Calculated properties

Formula & Symmetry & Case & Method & Remark & Result & expt. \\
\hline
1T-SnSe2 & P-3m1 & +0.5% uniaxial strain along [11-20] & MACE-MPA-0+D3(BJ) (machine-learned potential) & - & V/N 25.8 Å3/atom & unstrained SnSe2 (P-3m1): volume 25.73 Å³/atom (diffraction) \\
monoclinic Zn2CdO3 & Cm & biaxially strained by +3.6% in the (001) plane & DFT-PBEsol & - & V/N 13.7 Å3/atom & - \\
LaAlRu & Imma & - & LAK & - & mean density of states in a window of roughly ±0.2 eV centred on E_F 0.608 states/eV per atom & - \\
Pb3As2O8 & C2 & - & DFT (r2SCAN) & - & mass per unit volume 7.467 g/cm³; mean NN distance 1.867 Å; cell parameter a 9.417 Å; b lattice parameter 6.280 Å; lattice constant c 7.496 Å; β angle of the conventional unit cell 115.5 ° & Pb3As2O8 (phase not stated): density 7.8 g/cm³ \\
rock-salt gallium nitride & - & - & PET-OMat-S (machine-learned potential) & - & incompressibility 209 GPa & bulk modulus 208 GPa (rock salt, high-pressure phase, bulk sample, high-pressure X-ray diffraction) \\
HfZrTi2N4 & Cccm & - & MACE-MPA-0 (machine-learned potential) & - & V/N 10.8 Å3/atom & - \\
orthorhombic GeSc2SeTe3 & Imm2 & +1.6% axial strain in the [010] direction & PET-OMat-S (machine-learned potential) & - & V/N 28.8 Å3/atom & - \\
rhombohedral CSi4 & R3m & - & DFT-PBEsol & without LO-TO splitting & maximum zone-center phonon frequency (no LO-TO splitting) 715 cm-1 & - \\
ZrTaSi2 & P21/m & - & DFT-PBEsol & - & V/N 16.0 Å3/atom & - \\
trigonal Sn4Si4C5Ge3 & P3m1 & at 3 gigapascals & rev-vdW-DF2 & - & mean density of states in a window of roughly ±0.4 eV centred on E_F 0.159 states/eV per atom & - \\
cubic potassium bismuthide & - & - & DFT-PBEsol & - & lowest zone-center optical phonon frequency (negative if imaginary) 55.80 cm-1 & - \\
dhcp Al & P63/mmc & - & revPBE+D3(BJ) & - & V/N 15.5 Å3/atom & Al (Fm-3m): volume 16.41 Å³/atom (diffraction) \\
InGaZnO4 & R3m & +1% biaxial strain in the (0001) plane & DFT-PBE & - & computed E_g 1.35 eV & unstrained InGaZnO4 (R-3m): band gap 3.5 eV (single crystal) \\
monoclinic AlFeMnAs & P2_1 & - & WC & - & mean density of states in a window of roughly ±0.2 eV centred on E_F 0.582 states/eV per atom; electron spin polarization in an energy window around E_F -58.92 %; maximum local spin moment 2.042 μB & - \\
cubic LiNaSiH6 & F-43m & -0.5% axial strain in the [111] direction & HSE06@PBE & - & computed min. direct gap 2.921 eV & - \\
trigonal Ti3Sr2BaO9 & P-3m1 & biaxially strained by +2.25% in the (0001) plane & hybrid DFT (HSE06) & - & computed E_g 3.03 eV & - \\